6H-silicon carbide (No. 186), +1.6% biaxial strain parallel to (11-20) by GFN1-xTB (tight binding) -> atomic volume 12 Å³/atom [observed: unstrained SiC (6-layer polytype, P63mc): volume = 10.36 Å³/atom (diffraction)]
GaAlP2 (P-4m2), +1% biaxial strain in the (001) plane by GFN1-xTB (tight binding) -> atomic volume 22 Å³/atom
platinum, -1.5% biaxial strain parallel to (001) by DFT (PBE) -> atomic volume 15 Å³/atom [observed: unstrained Pt (Fm-3m): volume = 15.08 Å³/atom (diffraction)]
Al (Fm-3m) by DFT (PBEsol) -> atomic volume 16 Å³/atom [observed: volume = 16.41 Å³/atom (diffraction)]
Ti2In (No. 139) by PET-OMat-S (machine-learned potential) -> atomic volume 19 Å³/atom
TaNbIr6 (No. 225) by PET-OMAD-S (machine-learned potential) -> atomic volume 15 Å³/atom
Ru3Rh (No. 187) by PET-OMat-S (machine-learned potential) -> atomic volume 14 Å³/atom
Lu (P63/mmc) by DFT (PBE) -> atomic volume 29 Å³/atom [observed: volume = 29.69 Å³/atom (diffraction)]
half-Heusler ZrCoSb by DFT-LDA -> atomic volume 18 Å³/atom
iridium by r2SCAN meta-GGA -> atomic volume 14 Å³/atom [observed: volume = 14.15 Å³/atom (diffraction)]
HfPd2 (No. 139) by PET-OMAD-S (machine-learned potential) -> atomic volume 16 Å³/atom
SbAlN2 (No. 166) by DFT (PBEsol) -> atomic volume 12 Å³/atom
SrNi2As2 (No. 139) by DFT (PBEsol) -> atomic volume 17 Å³/atom
AlB3N4 (No. 115), -0.75% biaxial strain parallel to (100) by MACE-MPA-0 (machine-learned potential) -> atomic volume 7 Å³/atom
L12 Pt3Sc (Pm-3m) by PET-OMAD-S (machine-learned potential) -> atomic volume 15 Å³/atom [observed: volume = 15.50 Å³/atom (diffraction)]
SrMg2N2 (No. 164), -0.8% biaxial strain parallel to (0001) by DFT-LDA -> atomic volume 14 Å³/atom